compound & symmetry & measured & functional & remark & highest phonon wavenumber at q = 0 (without LO–TO splitting) [cm⁻¹] \\
\hline
KHg2Cl5 & P21/m & - & r2SCAN+rVV10 & without LO-TO splitting & 343 \\
Mg$_{2}$Cd$_{2}$TeSe$_{3}$ & C2 & - & HSEsol & without LO-TO splitting & 290 \\
B2 caesium chloride & - & CsCl (Pm-3m): highest zone-centre phonon 101 cm⁻¹ (film, far-infrared transmission) & PBE0 & without LO-TO splitting & 81 \\
LuAsO4 & I41/amd & highest zone-centre phonon 905 cm⁻¹ (polarised Raman) & DFT-HSE06 & without LO-TO splitting & 911 \\